DFT results

germanium(II) telluride (GeTe) (Pnma, no. 62) by r²SCAN+D4 → calculated least direct gap 0.50 eV
spinel CdY2Te4 by r²SCAN+rVV10 → net magnetic moment 0.00 μB/atom
CaCoTc2O6 (Pc) by r²SCAN+U → volume 11.0 Å³/atom
palladium difluoride (PdF2) (Pbca, no. 61) by r²SCAN → net magnetic moment 0.00 μB/atom
copper cobalt oxide (Cu2CoO3) (Pmmn, no. 59) by r²SCAN+U → calculated band gap 1.17 eV; vs measured: Cu2CoO3 (Pmmn): band gap 1.34 eV (nanostructure, diffuse reflectance)
NaMnVF6 (P42nm) by r²SCAN+U → volume 12.8 Å³/atom
FeCsSiO4 (Cc, no. 9) by r²SCAN → largest atomic moment 3.53 μB, magnetisation 0.00 T, lead of parallel spins over the best other order -300 meV per magnetic atom
sodium iron oxide (NaFeO3) (R-3, no. 148) by r²SCAN → density 3.87 g/cm³, cohesive energy 4.35 eV/atom
aluminum chromium oxide (AlCrO3) (R-3, no. 148) by GGA-PBE → volume 9.3 Å³/atom
calcite-type InBO3 (R-3c) by HSE → formation energy -2.14 eV/atom
rubidium rhodium phosphide (RbRh2P2) (I4/mmm, no. 139) by r²SCAN → calculated band gap 0.00 eV
demicheleite-(Cl) (BiSCl) (Pnma) by HSEsol → formation energy -0.70 eV/atom; vs measured: formation enthalpy -208 kJ/mol (give or take 0.023, at 298 K, from decomposition pressures)
CuFeF6 (R-3) by r²SCAN → calculated band gap 1.07 eV
uranium ruthenium germanide (U4Ru7Ge6) (Im-3m, no. 229) by GGA-PBE → formation energy -0.49 eV/atom
zirconium nickel aluminum silicide (Zr3Ni2Al9Si2) (I4/mmm, no. 139) by r²SCAN → density 4.42 g/cm³, energy above competing phases 42 meV/atom, cohesive energy 4.80 eV/atom, states at Fermi level 0.33 per eV per atom
CrRe2Ir2 intermetallic (P63/mmc, no. 194) by r²SCAN → bulk modulus 305 GPa